| compound | space group | system | functional | remark | result | observed |
|---|---|---|---|---|---|---|
| TaNbVN3 | Amm2 | neutral vanadium-on-Nb antisite, 30-atom supercell, referenced to the pure elements | DFT-PBE | - | defect formation energy 0.12 eV | - |
| rhombohedral zinc thioindate | - | 2D form, 2-layer slab | r²SCAN+D3(BJ) | - | calculated band gap 0.00 eV | bulk ZnIn2S4 (R3m): band gap 2.86 eV (300 K, direct, allowed, optical) |
| ordered In0.5Ga0.5Te | I222 | - | DFT-PBE | - | highest zone-centre vibration of the computed cell 198.4 cm⁻¹ | - |
| GaAl2N3 | P2 | C substituting for N (next to 2 Al and 2 Ga), 1 in 12 | MACE-MPA-0 (machine-learned potential) | - | substitution energy 3.19 eV | - |
| MoSi3C4 | P3m1 | neutral point defect Vac_{Si} (site 1 of 3), 32-atom host supercell | DFT-PBE | - | density of states within about 0.4 eV of the Fermi level 0.300 states/eV per atom | - |
| Fe2Co5 | C2/m | (100) slab, film thickness 7.9 Å | DFT-PBE | - | calculated band gap 0.00 eV | - |
| Ta4CP3 | Pm-3m | - | DFT (LDA) | - | volume 14.3 Å³ per atom | - |
| Hf2TiN3 | Immm | (010) slab, film thickness 8.9 Å | r²SCAN+rVV10 | - | density of states within about 0.2 eV of the Fermi level 0.492 states/eV per atom | - |
| ordered Si0.25Ge0.75C | P-43m | - | DFT-PBE | - | shear modulus (Hill average) 156.0 GPa; Young's modulus (Hill average) 364.0 GPa; energy of mixing from SiC and GeC in the F-43m structure 6.058 meV/atom; Poisson's ratio (Hill average) 0.167; Vickers hardness (empirical estimate) 23.55 GPa; longitudinal speed of sound in a polycrystal 8.668 km/s | - |
| L10 NiZn | P4/mmm | - | DFT-PBEsol | - | density of states within about 0.2 eV of the Fermi level 0.316 states/eV per atom | - |
| 2H-tungsten(IV) selenide | P63/mmc | point defect Cl_{Se}, 1-in-16 doping, with +4.5% equibiaxial strain parallel to (0001) | MACE-MPA-0+D3(BJ) (machine-learned potential) | - | substitution energy -0.04 eV | - |
| ordered GaTe0.25Se0.25S0.5 | P3m1 | neutral point defect Vac_{Ga} (site 3 of 4), 32-atom host supercell | PBE+D3(BJ) | doubtful: the moment doesn't fit the electron count, so bands are partly filled on this k-mesh | net spin moment of the cell 0.588 μB; largest spin moment on one atom 0.036 μB | - |
| rutile zinc(II) fluoride | - | - | WC | - | calculated smallest direct gap 3.917 eV | band gap 7.0 eV |
| PtPb4 | Ccce | (001) surface, 10.0 Å film | PET-OMAD-S (machine-learned potential) | - | surface energy 0.59 J/m² | - |
| MgPb | C2/m | - | DFT-PBEsol | - | shortest distance between two atoms 3.107 Å | - |
| orthorhombic GeS | Pnma | sheet, 3 layers | DFT-PBE | - | electron affinity 3.51 eV | GeS (Pnma): electron affinity 4.11 eV (photoemission ionisation energy minus band gap) |
| ordered Mg0.5Cd0.25Zn0.25O | P3m1 | - | DFT-r2SCAN | - | mean electron mass 0.29 electron masses | - |
| ordered Hf0.25Zr0.75N | R-3m | point defect Sn_{Zr} (site 2 of 2), 1-in-12 replacement | PET-MAD-S 1.6 (machine-learned potential) | - | substitution energy 6.01 eV | - |
| ordered NiS0.5Se0.5 | P-6m2 | (11-20) slab, film thickness 7.1 Å | DFT-PBE | - | surface energy 0.16 J/m² | - |
| ordered Zr0.5Ti0.5O2 | I-4m2 | (100) slab, film thickness 7.8 Å | DFT-PBEsol | - | ionization potential 6.85 eV | - |
| ordered In0.5Al0.5As0.5Sb0.5 | R3m | point defect Ge_{As}, 1-in-7 replacement | DFT-r2SCAN | doubtful: it includes the strain energy of another functional's geometry | substitution energy 0.97 eV | - |
| iron diboride | Pnma | (100) slab, film thickness 9.6 Å | vdW-DF-cx | doubtful: it includes the strain energy of another functional's geometry | surface energy 3.33 J/m² | - |
| LaGdY10 | Cm | - | DFT-r2SCAN | - | density of states within about 0.4 eV of the Fermi level 1.066 states/eV per atom; spin polarisation near the Fermi level 1.52 %; largest spin moment on one atom 7.693 μB | - |
| In2GaAlO6 | P-6m2 | neutral O interstitial, 30-atom cell, from the pure elements | PBE+D4 | doubtful: it includes the strain energy of another functional's geometry | defect formation energy 1.87 eV | - |
| HfSi | P63/mmc | (10-10) surface, 9.7 Å film | DFT-PBEsol | - | density of states within about 0.2 eV of the Fermi level 0.326 states/eV per atom | - |
| Al3PSb2 | Imm2 | (100) slab, film thickness 8.4 Å | PET-OMAD-S+D3(BJ) (machine-learned potential) | - | surface energy 0.92 J/m² | - |
| Hg5Se2Te3 | R3m | (11-20) surface, 4.6 Å film | PET-MAD-S 1.6 (machine-learned potential) | - | surface energy 0.15 J/m² | - |
| TlAlPAs | P3m1 | (11-20) surface, 12.3 Å film | DFT-PBEsol | - | electron affinity 4.36 eV | - |
| TaWN2 | P-6m2 | (11-20) slab, film thickness 7.2 Å | DFT-PBEsol | - | work function 4.58 eV | - |
| Bi3SbS3Te3 | Cm | (010) slab, film thickness 4.2 Å | DFT-PBE | - | ionization potential 4.82 eV | - |
| wolfram | - | slab cut parallel to the (110) plane, ca. 11 Å thick, outermost tungsten exchanged for niobium | DFT-PBE | - | mean distance to the nearest neighbour 2.753 Å; height between the outermost atoms 9.040 Å; distance from a replaced site to the nearest atom of the rest of the film 2.781 Å | - |
| Ti4CN3 | Pmmm | O substituting for N (site 2 of 2), 8.33% O | DFT-PBEsol | - | density of states within about 0.4 eV of the Fermi level 0.380 states/eV per atom | - |